Simulation summary

Task: estimate the PET-OMat-S (machine-learned potential) result for cubic YAu2Al in Fm-3m.
Answer: enthalpy of formation -0.72 eV atom⁻¹

Task: estimate the HSE06 result for hexagonal NaCaLuH6 in P-6 (P = 2.5 GPa).
Answer: calculated smallest valence-to-conduction band gap at the same k-point 4.798 eV

Task: estimate the HSE06 result for cubic CsTaN2 in Fd-3m (in the CsVN2 lattice) (remark: without LO-TO splitting).
Answer: highest phonon wavenumber at q = 0 (without LO–TO splitting) 1494 cm⁻¹

Task: estimate the PBEsol result for trigonal GaAlNP in P3m1 (P = 3 GPa).
Answer: volume per atom 15.0 Å³/atom

Q: What does mTASK give for rhombohedral In3Al2PAs4 in R3m?
A: The harmonic mean of the directional hole effective masses is 0.223 m0.

Task: estimate the SevenNet-l3i5 (machine-learned potential) result for monoclinic Ba2MgIn3 in Cm.
Answer: volume per atom 33.5 Å³/atom

Task: estimate the PBEsol result for monoclinic Pd5Sn in C2/m (biaxial ε∥ = -1.5%, (010) plane).
Answer: average DOS within approximately ±0.2 eV of the Fermi level 0.658 states/eV per atom, strain energy per atom 3.979 meV atom⁻¹ and mean in-plane normal stress in the tension-positive convention -3.105 GPa

Q: What does HISS+SOC give for hexagonal HfIrGe in P-6m2?
A: The calculated Eg is 0.00 eV.
When HfIrGe (Pnma) is measured, the band gap is 0 eV (a metal, no gap).

Q: What does PBEsol give for rhombohedral Co2NiCu3Sn6 in R-3 (remark: without LO-TO splitting)?
A: The highest phonon wavenumber at q = 0 (without LO–TO splitting) is 253 cm⁻¹.

Q: What does evGW0@PBEsol give for tetragonal MgZn2Se3 in P-4m2?
A: The calculated smallest valence-to-conduction band gap at the same k-point is 2.890 eV.

Task: estimate the PBEsol result for orthorhombic HfZr2WN4 in Pmm2.
Answer: volume per atom 11.1 Å³/atom

Q: What does N12-SX give for sphalerite ZnSe (P = 1 GPa)?
A: The calculated smallest valence-to-conduction band gap at the same k-point is 2.550 eV.
Experiment gives ZnSe (zincblende, F-43m) at ambient pressure a band gap of 2.67 eV.